CdSeO4·H2O (P21/c): calculated and measured properties

Volume: calculated: r²SCAN 11.6 Å³/atom | measured: 11.59 Å³/atom (diffraction)